orthorhombic silicon nitride imide (110) surface in Cmc21, orthorhombic by r2SCAN+rVV10 -> E_vac − E_VBM 6.70 eV
cuspidine-type Ga2Gd4O9 by a test of r2SCAN's magnetic order (no splitting calculated) (remark: not an altermagnet, but too close in energy to one to be ranked) -> average altermagnetic splitting ⟨ΔE⟩ from HSE06 0.000 eV
wadeite (ZrK2Si3O9) by DFT-HSE06 -> calculated direct band gap 6.92 eV
hexagonal GaCuMn in P63/mmc, hexagonal by DFT-r2SCAN -> shear modulus 67 GPa, E 169 GPa
hexagonal LaP3O9·3H2O in P-6, hexagonal by the RPA on the volume (on r2SCAN's orbitals) -> RPA atomic volume 10.91 A^3/atom [measured: volume 10.91 Å³/atom (298 K, diffraction)]
LaAu in Pnma, (102) surface by DFT-r2SCAN -> γ_surf 0.91 J/m2
tetragonal Co4Fe3Ge in P4/mmm, tetragonal by DFT-r2SCAN -> shear modulus 111 GPa, E 281 GPa
monoclinic LiCr2P3O12 in Cc, monoclinic by DFT-HSE06 -> atomic volume 11.5 A^3/atom
tetragonal PbCa2SiN4 (001) surface in I-42m, tetragonal by DFT-r2SCAN -> γ_surf 0.83 J/m2
Sm4Cd3 in R-3 by DFT-r2SCAN (remark: 4f moments left out) -> total magnetic moment per atom 0.27 μB/atom
rhombohedral Nb2Ti3Sr4O15 in R-3m, rhombohedral by DFT-HSE06 -> ΔHf -3.13 eV atom⁻¹
tetragonal indium monotelluride by r2SCAN+rVV10 -> crystallographic density Dx 6.28 g cm⁻³, energy above the convex hull of competing phases 67 meV atom⁻¹, crystal binding energy relative to isolated atoms 2.95 eV atom⁻¹, D(EF) 0.02 per eV per atom [measured: density 6.29 g/cm³ (298 K)]
CsSbSe2 in P21/c by DFT-r2SCAN -> K0 16 GPa
rhombohedral Hf3Nd5N8 in R-3m, rhombohedral by DFT-r2SCAN -> atomic volume 14.6 A^3/atom
orthorhombic CsN2 (211) surface in Immm, orthorhombic by DFT-r2SCAN -> WF 1.82 eV
tetragonal Ti5Sr5O13 in P4/m, tetragonal by DFT-r2SCAN -> K0 138 GPa
cubic BiCoTi (100) surface in F-43m, cubic, no spin by DFT-PBEsol (remark: may be polar) -> γ_surf 2.02 J/m2
trigonal Fe4TaHf in P-3m1, trigonal by DFT-r2SCAN -> shear modulus 96 GPa, E 242 GPa
orthorhombic WZn3N4 in Pmn21, orthorhombic by DFT-r2SCAN -> total magnetic moment per atom 0.00 μB/atom
trigonal CdMg2O3 in P-3m1, trigonal by DFT-r2SCAN -> crystallographic density Dx 5.49 g cm⁻³, energy above the convex hull of competing phases 53 meV atom⁻¹, crystal binding energy relative to isolated atoms 4.52 eV atom⁻¹
monoclinic AsS2 in P21, monoclinic by G₀W₀@r2SCAN (with r2SCAN's spin-orbit coupling added) -> calculated Eg^dir (G0W0+SOC) 2.36 eV, calculated G0W0+SOC direct–fundamental gap difference 0.00 eV
tetragonal RhTi, temperature: 1600 by PET-OMat, by heating in classical dynamics -> transition temperature Ttr for the first symmetry change of the mean structure (uMLIP molecular dynamics) 250 K
trigonal CrBiTeO6 in P-31c, trigonal by DFT-r2SCAN -> crystallographic density Dx 6.96 g cm⁻³, energy above the convex hull of competing phases -17 meV atom⁻¹, crystal binding energy relative to isolated atoms 4.38 eV atom⁻¹
tetragonal TaTiAlO6 in P42nm, tetragonal by DFT-r2SCAN -> calculated bandgap 2.46 eV
Cu2MgSnS4 in I-42m by DD-r2SCANH with spin-orbit coupling -> calculated bandgap 1.74 eV [measured: band gap 1.6 eV]
pyrochlore V2Lu2O7 by DFT-HSE06 -> atomic volume 11.0 A^3/atom
monoclinic ordered Sc0.25Ga0.75N (10-1) surface in Cm, monoclinic by DFT-r2SCAN -> γ_surf 1.66 J/m2
CaCd2P2 in P-3m1 by DFT-r2SCAN -> ΔHf -0.72 eV atom⁻¹
half-Heusler magnesium silver antimonide by derived from VASP (r2SCAN) and from the RPA on the volume (on r2SCAN's orbitals) -> RPA contraction 1.6 %
pyrochlore yttrium dititanate (331) surface by DFT-r2SCAN -> γ_surf 1.30 J/m2
RbCu2S3 in Cmcm, (111) surface by DFT-r2SCAN -> WF 3.84 eV
rhombohedral Ni5O8 (01-15) surface in R-3m, rhombohedral by r2SCAN+U (remark: may be polar) -> γ_surf 1.20 J/m2